First-principles data

DFT-PBEsol run on germanium monoselenide, isolated sheet, on the lattice of GeS finished: mean nearest-neighbor separation = 2.521 Å, thickness d from the bottommost to the topmost atom = 2.700 Å, mean bond length between the Se site and its 3 nearest neighbours = 2.586 Å
DFT-PBEsol run on Cu6GaPb [Pmm2], -3% uniaxial strain along [100] finished: volume = 13.6 Å3/atom
GFN1-xTB (tight binding) run on wurtzite GaN [P63mc], +1% biaxial strain in the (0001) plane (remark: without LO-TO splitting) finished: highest phonon wavenumber at q = 0 (without LO–TO splitting) = 457 cm-1 [experimental value: unstrained GaN (P63mc): highest zone-centre phonon 692 cm⁻¹ (300 K, inelastic x-ray scattering)]
RPBE run on Ag6CS [P-6m2] (remark: doubtful: it includes the strain energy of another functional's geometry) finished: E_form = 0.71 eV/atom
DFT-PBEsol run on L21 Rh2CuSn, +3.6% biaxial strain in the (001) plane, other dimensions held finished: lowest zone-center optical phonon frequency (negative if imaginary) = 132.5 cm-1
GFN1-xTB (tight binding) run on In2GaAlP4 [R3m], -2.4% uniaxial strain along [11-20] finished: volume = 23.6 Å3/atom
rev-vdW-DF2 run on In4ISe2S [Cm], at 4 GPa finished: maximum distance from Se to its first-shell neighbors = 2.702 Å, ΔV/V0 = -13.26 %
PW91 run on thortveitite-type indium disilicate (remark: doubtful: it includes the strain energy of another functional's geometry) finished: E_form = -2.23 eV/atom